Simulation summary

Within r2SCAN+rVV10, AlGeTe3 [R-3] is found to have a ρ_calc of 5.43 g/cm3, an E_compound − E_competing phases of -6 meV atom⁻¹ and an E_coh of 3.36 eV/atom.
Zr10Sn3Bi3 [P-62m] was studied in r2SCAN, where its second-highest principal plasma energy divided by the highest equals 0.37, its solar absorptance α_s (flat surface) equals 48 %, its luminous transmittance in daylight (200 nm film) equals 0.00 %, its plasmonic quality factor −ε_1/ε_2 at 555 nm equals 0.00, its optical reflectivity at a wavelength of 555 nm equals 50 % and its reflectance contrast between polarisations at 555 nm equals 3 points.
rock-salt CaO [Fm-3m] was studied in r2SCAN0, where its magnetic moment per atom equals 0.00 μ_B/atom.
Experimentally, YAlO3 (Pnma) has an electronic permittivity of 3.625 (orthorhombic distorted perovskite (Pbnm), single crystal, along b, 300 K, spectroscopic ellipsometry). Within r2SCAN, yttrium orthoaluminate [Pnma] is found to have an electronic contribution to the dielectric constant from r2SCAN of 3.85.
Ca2TiRuO6 [P21/c] was studied in r2SCAN, where its magnetic moment per atom equals 0.20 μ_B/atom.
Within r2SCAN, ThTl3 [Pm-3m] is found to have an incompressibility of 66 GPa.
Experimentally, Bi12GeO20 (I23) has a volume of 15.82 Å³/atom (diffraction). sillenite Bi12GeO20 was studied in r2SCAN, where its cell volume per atom equals 16.0 A^3/atom.
SrLa4Al4TiO15 [Pmma] was studied in r2SCAN, where its ρ_calc equals 6.23 g/cm3, its E_compound − E_competing phases equals 7 meV atom⁻¹ and its E_coh equals 6.74 eV/atom.
Within r2SCAN, MgPt7Ge2 [I4/mmm] is found to have a cell volume per atom of 16.0 A^3/atom.
AgZn2InTe4 [I-4] (temperature: 600, bands: hse06, carriers: electrons, doping: 19) was studied in perturbation theory (r2SCAN), where its ion-clamped dielectric constant passed to AMSET equals 8.7.
CaSmAlO4 [I4mm] was studied in Boltzmann equation in r2SCAN, where its r2SCAN BTE coherent share of κ_lat at 300 K equals 8.75 %, its κ_L,max/κ_L,min at 300 K (r2SCAN, BTE) equals 1.24, its minimum over directions of the r2SCAN lattice thermal conductivity (LTC) at 300 K equals 5.93 W m⁻¹ K⁻¹, its mean relative phonon linewidth at 300 K (BTE, r2SCAN) equals 3.47 % and its r2SCAN BTE lattice thermal conductivity at 300 K, averaged over x, y and z equals 6.90 W m⁻¹ K⁻¹.
Within r2SCAN, ordered Cu3Ta0.5Nb0.5S4 [P-4m2] is found to have a r2SCAN Boltzmann-transport lattice thermal conductivity κ_l along the best-conducting direction at 300 K of 4.15 W m⁻¹ K⁻¹.
In experiments on YPtSb (F-43m), the volume is 23.05 Å³/atom (diffraction). half-Heusler yttrium platinum antimonide was studied in HSE06, where its cell volume per atom equals 23.6 A^3/atom.
In experiments on ZnO2 (Pa-3), the bulk modulus is 174 GPa (nanostructure, compression to 36 GPa at room temperature). Within r2SCAN, ZnO2 [Pa-3] is found to have an incompressibility of 164 GPa.
Within r2SCAN, VCoAs [Pnma] is found to have a ρ_calc of 7.95 g/cm3, an E_compound − E_competing phases of -1 meV atom⁻¹ and an E_coh of 4.53 eV/atom.
Within r2SCAN, Sc2Ni3Be [P63/mmc] is found to have an incompressibility of 138 GPa.
CaCr3(P2O7)2 [P21/c] was studied in r2SCAN+U, where its magnetic moment per atom equals 0.00 μ_B/atom.
Within r2SCAN+rVV10, GaAl2N3 [Cmc21] is found to have a cell volume per atom of 10.7 A^3/atom.
BaSrGdBiO6 [P-1] was studied in r2SCAN, where its ρ_calc equals 7.27 g/cm3, its E_compound − E_competing phases equals 13 meV atom⁻¹ and its E_coh equals 5.33 eV/atom.
Within r2SCAN, D023 MnPd3 is found to have a shear modulus of elasticity of 55 GPa and an elastic modulus of 149 GPa.
Na3MoN3 [Cc] was studied in HSE06, where its lattice thermal conductivity along the most conductive direction at 300 K from the Boltzmann transport equation with HSE06 equals 1.94 W m⁻¹ K⁻¹.
Within r2SCAN, SrAl2SiO3N2 [P212121] is found to have a calculated energy band gap of 4.46 eV.
La3Pd4 [R-3] was studied in isotropic Eliashberg theory in r2SCAN, where its r2SCAN-based isotropic Migdal–Eliashberg critical temperature corrected for spin-orbit interaction where applicable equals 0.6 K.
Within r2SCAN, Ta3C [R-3m] is found to have a shear modulus of elasticity of 53 GPa and an elastic modulus of 147 GPa.